DFT results

Crystal & Space group & Case & Functional & Remark & Result & observed \\
\hline
CdHg$_{4}$Se$_{2}$Te$_{3}$ & I$\bar{4}$m2 & - & B3LYP & - & calculated energy gap 0.3 eV & - \\
HfTaC$_{2}$ & R$\bar{3}$m & - & WC & - & average DOS within approximately ±0.2 eV of the Fermi level 0.285 states/eV per atom; Fermi-surface average of v$_{F}$ 7.321 10⁵ m/s & - \\
altaite (lead telluride) & - & - & PBEsol & - & bulk modulus B 45 GPa & bulk modulus = 38.9 GPa (6-coordinated) \\
ZrNbSiGe & Pmmm & ε$_{biax}$ = +1% in the (100) plane & PBEsol & - & average DOS within approximately ±0.2 eV of the Fermi level 0.568 states/eV per atom; Fermi-surface average of v$_{F}$ 5.337 10⁵ m/s; energy difference ΔE with respect to the unstrained lattice 1.755 meV per atom; mean in-plane stress (negative in compression) 1.764 GPa & - \\
SrCdGe$_{2}$As$_{4}$ & P1 & - & PBEsol & - & V/N 25 A^3/atom & - \\
FeAg$_{2}$ZnO$_{4}$ & P2/m & uud spin arrangement & PBEsol & - & average DOS within approximately ±0.4 eV of the Fermi level 0.382 states/eV per atom; spin polarization around the Fermi energy -28.01 %; largest single-site spin moment (m$_{max}$) 1.700 Bohr magnetons; energy difference E − E(ferromagnetic start) -1.862 meV per Fe atom & - \\
DyMnSb$_{2}$ & P4/nmm & - & PET-OMat-S (machine-learned potential) & - & shear modulus (VRH average) 36.21 GPa; Young's modulus (Voigt–Reuss–Hill average) 87.20 GPa; Poisson's ratio ν$_{H}$ in the Hill approximation 0.204; longitudinal sound velocity v$_{l}$ (polycrystalline) 3.475 km/s; transverse elastic wave velocity in the polycrystal 2.119 km/s; Θ$_{D}$ (elastic) 242.5 K & - \\
LaZnAl & P6$_{3}$mc & +3.38% shear, axes [11$\bar{2}$0] and [1$\bar{1}$00] & HSE06 & doubtful: the average over energy may be far from the value at the Fermi level itself, and can even change the other way & average DOS within approximately ±0.2 eV of the Fermi level 0.112 states/eV per atom & - \\
SrCaIrRh$_{3}$ & R3m & ε$_{biax}$ = +2% in the (11$\bar{2}$0) plane & PBEsol+DMFT & - & largest persistent d-electron local moment in the paramagnet 0.141 Bohr magnetons; largest instantaneous d-electron local moment 1.183 Bohr magnetons; QP mass enhancement 1.176 & - \\
AgF$_{2}$H & R$\bar{3}$m & - & PBEsol & - & elastic constant C$_{33}$ 71.94 GPa; elastic constant C$_{44}$ 3.49 GPa; Poisson's ratio ν$_{H}$ in the Hill approximation 0.468; longitudinal sound velocity v$_{l}$ (polycrystalline) 3.364 km/s; transverse elastic wave velocity in the polycrystal 0.820 km/s; Θ$_{D}$ (elastic) 116.1 K & - \\
Rb$_{2}$InBiBr$_{6}$ & R3 & - & PBE0 & - & calculated minimum direct band gap 2.925 eV & - \\
MgHf$_{4}$Co$_{5}$ & P4/mmm & - & MACE-MPA-0 (machine-learned potential) & - & V/N 15 A^3/atom & - \\
BaEr$_{2}$CoO$_{5}$ & Immm & - & PET-OMat-S (machine-learned potential) & - & V/N 14 A^3/atom & volume = 13.67 Å³/atom (diffraction) \\
Rb$_{2}$CdGeSe$_{4}$ & I$\bar{4}$ & at the lattice parameters of K$_{2}$CdGeSe$_{4}$ & evGW0@r²SCAN & - & optical absorption threshold at 10 per micron 3.966 eV; R(589 nm) 14.65 %; n at 589 nm 2.241; k at 589 nm 0.000; n at 193 nm 2.217; k at 193 nm 1.345 & - \\
NaAgMnTe$_{2}$ & Cm & under 1.5 GPa & r²SCAN & - & hole conductivity effective mass (directional harmonic mean) 0.364 m_e; largest single-site spin moment (m$_{max}$) 4.328 Bohr magnetons & - \\
CaPdBN & P4/nmm & - & PBEsol & - & elastic constant C$_{44}$ 62.46 GPa; Poisson's ratio ν$_{H}$ in the Hill approximation 0.271; longitudinal sound velocity v$_{l}$ (polycrystalline) 6.526 km/s; transverse elastic wave velocity in the polycrystal 3.657 km/s; Θ$_{D}$ (elastic) 512.7 K & - \\